Computed values

Calculations on orthorhombic AuW2S4Br (Pmc2_1) with r2SCAN+rVV10 yield a net magnetic moment μ of 0.00 μB per atom. With r2SCAN+rVV10, we obtain for monoclinic NbS2Cl2 (C2/m) a net magnetic moment μ of 0.00 μB per atom. Calculations on tetragonal NaNbO3 (sodium niobate) (I-42d) with r2SCAN yield a net magnetic moment μ of 0.00 μB per atom. With PBE, we obtain for tetragonal MnPt3Ge (P4/nmm) a mass per unit volume of 14.67 g/cm3, a decomposition energy ΔE_d (compound minus competing phases) of 15 meV/atom, an E_coh per atom of 5.26 eV per atom and an electronic DOS g(E_F) of 0.36 per eV per atom. Calculations on orthorhombic LuRhIn (Pnma) with PBE yield a mass per unit volume of 10.46 g/cm3, a decomposition energy ΔE_d (compound minus competing phases) of -25 meV/atom, an E_coh per atom of 4.78 eV per atom and an electronic DOS g(E_F) of 0.47 per eV per atom. Calculations on rhombohedral TiMn4BeGa2 (R-3m) with r2SCAN yield a V/N of 13.5 Å³/atom. With r2SCAN+U+V, we obtain for rhombohedral CoMnS2 (R3m) (element: Co) an average linear-response Hubbard U (r2SCAN) of 5.96 eV and a metal–ligand ⟨V⟩ (LR, r2SCAN) of 0.34 eV. With r2SCAN, we obtain for monoclinic WMn3B4 (Pm) a net magnetic moment μ of 0.90 μB per atom. With r2SCAN+D4, we obtain for SiICl2 (C2/m) a computed smallest direct gap of 4.14 eV. With HSE06, we obtain for ZnSiSb2 (I-42d) a computed smallest direct gap of 1.39 eV. Calculations on trigonal KCoO2 (P3_121) with r2SCAN linear response, mean field yield a mean-field Néel temperature T_N from linear-response theory of 899 K. Calculations on monoclinic LiCu3S2 (C2/m) with HSE06 yield a computed smallest direct gap of 1.41 eV. With HSE06, we obtain for tetragonal LiSiBO4 (I-4) a computed smallest direct gap of 9.00 eV and a mass per unit volume of 2.77 g/cm3. With r2SCAN+U, we obtain for BaNd2NiO5 (Immm) a heat of formation of -3.00 eV per atom. Calculations on Ca2ScAlO5 (Cc) with r2SCAN yield a V/N of 12.8 Å³/atom. With r2SCAN, we obtain for tetragonal AcPaO4 (I4_1/amd) a computed energy band gap of 3.05 eV. With r2SCAN, we obtain for rhombohedral Na9Ba4O (R3) a V/N of 44.2 Å³/atom. In the lab, KNbO3 (Amm2) shows a bulk modulus of 142 GPa (high-pressure X-ray diffraction). With PBE, we obtain for cubic KNbO3 (potassium niobate) (Pm-3m) an incompressibility of 176 GPa. With r2SCAN, we obtain for hexagonal Nb3ReFe3 (P6/mmm) a heat of formation of -0.04 eV per atom. With r2SCAN, we obtain for U4ZrC3 (R-3m) a mass per unit volume of 14.74 g/cm3, a decomposition energy ΔE_d (compound minus competing phases) of 3 meV/atom, an E_coh per atom of 6.74 eV per atom and an electronic DOS g(E_F) of 1.37 per eV per atom. Calculations on CsNaRuO3 (Cmcm) with r2SCAN yield a heat of formation of -1.38 eV per atom. With r2SCAN, we obtain for orthorhombic YIrGa (Pnma) (ISPIN = 1) a V/N of 19.0 Å³/atom. With PBEsol+DMFT at 600 K with a fixed double counting, we obtain for tetragonal MgNi8 (I4/mmm) (double counting: fixed, kelvin: 600) a relative DMFT spectral weight of the magnetic ions at the poorer gap edge (taken as 0 for no gap or a gap set by a wide band) of 0.0 %. Calculations on orthorhombic MnZn3 (C222) with PBE yield a heat of formation of 0.16 eV per atom.